Simulation summary

## MgCd2SeTe2 in Cm
DFT-PBEsol results
compression modulus: 43 GPa

## Cl4Cs5I in P4/mmm
PET-MAD-S 1.6 (machine-learned potential) results
compression modulus: 11 GPa

## IO2SbTh2 in P4mm
DFT-PBEsol results
compression modulus: 77 GPa

## AuIn2 in P-3m1
PET-OMat-S (machine-learned potential) results
remark: doubtful: it relaxed to a cell whose proportions differ from the given one's by over 8%
compression modulus: 39 GPa

## wurtzite CdS in P63mc
DFT (LDA) results
compression modulus: 64 GPa
experimental value: bulk modulus = 59 GPa (hexagonal, 293 K, polycrystal average from single-crystal data)

## CdTaVO6 in P-1, P-1 order with 67% unlike pairs
PET-MAD-S 1.6+D3(BJ) (machine-learned potential) results
compression modulus: 114 GPa

## rock-salt ScAs in Fm-3m
SevenNet-0 (machine-learned potential) results
compression modulus: 80 GPa

## rutile F2Ni in P4_2/mnm
DFT-PBEsol results
compression modulus: 126 GPa
experimental value: bulk modulus = 119 GPa